DFT results

## CoCuO6Y2 (R-3, no. 148)
r2SCAN meta-GGA results
mean atomic volume: 10.6 Å³ per atom

## GeV5 (P-62m, no. 189)
HSE06 hybrid DFT results
DOS near EF (about ±0.2 eV): 0.709 states/eV per atom

## Au4Ni3 (Cm, no. 8)
PBEsol+DMFT results
largest lasting magnetic moment of any d shell in the paramagnetic regime: 0.418 μB
instantaneous d-shell moment (maximum over sites): 1.018 μB
effective mass enhancement: 2.683

## GeP4Pb2Si (I-4, no. 82)
SevenNet-l3i5 (machine-learned potential) results
remark: doubtful: it relaxed to a cell whose proportions differ from the given one's by over 8%
mean atomic volume: 24.5 Å³ per atom

## MgPbS2 (I-42d, no. 122)
r2SCAN meta-GGA results
harmonic mean of the directional hole effective masses: 0.769 m0

## NbV4Rh (F-43m)
r2SCAN meta-GGA results
mean atomic volume: 14.2 Å³ per atom

## C4Hf2ScTa (P2/m, no. 10)
HSE06 hybrid DFT results
DOS near EF (about ±0.2 eV): 0.103 states/eV per atom

## FeMoS4Cl (P4/nmm)
vdW-DF2 results
magnetic moment: 0.00 Bohr magnetons per atom

## Si (elemental silicon) (C2/m, no. 12), +2.4% biaxial strain in the (010) plane
GFN1-xTB (tight binding) results
mean atomic volume: 23.7 Å³ per atom
measured: unstrained Si (Fd-3m): volume = 20.02 Å³/atom (298 K, diffraction)

## Y4SeO2 (R-3m), +1% biaxial strain in the (11-20) plane
optB88-vdW results
DOS near EF (about ±0.2 eV): 0.507 states/eV per atom

## LuNbO4 (P2/c)
MACE-MPA-0 (machine-learned potential) results
ΔEf: -3.30 eV per atom

## Ni5Rh3 (I-4m2, no. 119)
DFT (PBEsol) results
DOS near EF (about ±0.2 eV): 1.672 states/eV per atom
electron spin polarization in an energy window around EF: -25.36 %
Voigt–Reuss–Hill shear modulus: 110.0 GPa
aggregate Young's modulus Y (VRH): 286.5 GPa
elastic stiffness c11: 326.8 GPa
elastic stiffness c12: 202.0 GPa